AgCuS (Cmcm): theory against experiment

Volume: expt.: 18.00 Å³/atom (diffraction) | calculated: a learned potential, on a structure that the potential relaxed and DFT didn't, by a learned potential, on a structure that it relaxed and DFT didn't 18.48 Å³/atom